Computed values

N12 predicts that a platinum-on-copper substitution (Pt$_{\mathrm{Cu}}$) in AgCu$_{2}$O$_{4}$ (C2/c) (1 in 8) (remark: doubtful: it includes the strain energy of another functional's geometry) has a substitution energy E$_{sub}$ of -0.3 eV. SOGGA predicts that the (0001) surface plane of AgCu$_{8}$ (R$\bar{3}$) (18.8 Å film) (remark: doubtful: it includes the strain energy of another functional's geometry) has an E$_{surf}$ of 1.8 J m⁻². optB88-vdW gives a lead-on-yttrium substitution (Pb$_{\mathrm{Y}}$) in CaY$_{2}$O$_{4}$ (Fd$\bar{3}$m) (1 in 16) a total magnetic moment per cell of 1 μ_B and a largest single-site spin moment (m$_{max}$) of 0.218 μ_B. DFT-r2SCAN gives a (101) film of CaY$_{4}$Pt$_{5}$ (about 10 Å thick ({510} on the underlying cubic axes)) a density of states within about 0.2 eV of the Fermi energy of 0.534 states/eV per atom. HSE06+D3(BJ) gives a phosphorus-on-selenium substitution (P$_{\mathrm{Se}}$) (site 4 of 7) in NbW$_{3}$Se$_{7}$Te (P3m1) (1 in 21) (remark: doubtful: it includes the strain energy of another functional's geometry) a substitution energy E$_{sub}$ of 1.6 eV. MS1 gives Ni$_{2}$SnSb (Pmmn) a density of states within about 0.2 eV of the Fermi energy of 0.500 states/eV per atom. optB88-vdW gives SrTiF$_{6}$ (Fm$\bar{3}$m) (remark: doubtful) an effective mass of electrons of 4.60 m₀. rev-vdW-DF2 predicts that Sb substituting for Se (next to 3 Mo) in WMoS2Se2 (P3m1) (1 in 8) (remark: doubtful: the moment doesn't fit the electron count, so bands are partly filled on this k-mesh) has a theoretical max. energy gap near E$_{F}$ of 0.715 eV and a theoretical energy gap between occupied and unoccupied states of 0.000 eV. Measurements on WMoS2Se2 (alloy, P63/mmc) find an optical gap of 1.74 eV (nanostructure, UV-Vis absorbance). EV93 predicts that the (001) surface plane of Fe$_{2}$Pt (I4$_{1}$/amd) (22.6 Å film) has a total magnetic moment per atom of 2.0 μB per atom. DFT-r2SCAN predicts that Zn$_{6}$SnO$_{8}$ (Fm$\bar{3}$m) has a formation energy per atom of -1.6 eV per atom. r²SCAN+D3(BJ) gives CdIn$_{2}$SnAs$_{2}$P$_{2}$ (Fmm2) (remark: doubtful: it includes the strain energy of another functional's geometry) a ΔE$_{mix}$ vs. I$\bar{4}$2m CdIn$_{2}$SnAs$_{4}$ and I$\bar{4}$2m CdIn$_{2}$SnP$_{4}$ of 4.719 meV/atom. rVV10 predicts that a sheet of LuScS$_{2}$Br$_{2}$ (Pmm2) (2 layers) has a theoretical minimum vertical band gap of 2.130 eV.